DFT results

AlSb (F-43m) / HSE06+D3 / volume: 28.2 Å³ per atom [measured: volume = 28.86 Å³/atom (diffraction)]
ferroelectric LiTaO3 (R3c) / BLYP / volume: 11.1 Å³ per atom [measured: volume = 10.56 Å³/atom (diffraction)]